First-principles data

Task: estimate the r2SCAN+D4 result for Ge2SbTe2 (R3m).
Answer: average volume per atom 28.6 Å3/atom

Q: What does r2SCAN give for CoVO3 (P-1)?
A: The average volume per atom is 9.9 Å3/atom.

Q: What does PBE give for EuSc2Ge2 (I4/mmm)?
A: The average volume per atom is 23.8 Å3/atom.

Task: estimate the r2SCAN result for RbGeO(PO4) (Pna2_1).
Answer: average volume per atom 12.9 Å3/atom

Q: What does r2SCAN+rVV10 give for Pb3(CO3)2(OH)2 (C2)?
A: The average volume per atom is 12.2 Å3/atom.

Experimentally, SrSb2O6 (P-31m) has a volume of 14.35 Å³/atom (294 K, diffraction).
Task: estimate the r2SCAN+rVV10 result for PbSb2O6-type strontium metaantimonate (P-31m).
Answer: average volume per atom 14.3 Å3/atom

Q: What does r2SCAN+U give for Rb2MnPdCl6 (P4/mmm)?
A: The average volume per atom is 25.3 Å3/atom.

Task: estimate the r2SCAN result for Ag5Cd2O6 (P-31m).
Answer: average volume per atom 14.5 Å3/atom